Computed values

| compound | space group | method | result | experiment |
|---|---|---|---|---|
| CuAl2O4 spinel | - | r2SCAN meta-GGA | E_form -2.53 eV/atom | formation enthalpy -1824 kJ/mol, or -2.701 eV/atom (powder, DSC of the reaction with CO) |
| Ni2VGa | Fm-3m | DFT (PBE) | cell volume per atom 12.2 Å3/atom | volume 12.23 Å³/atom (diffraction) |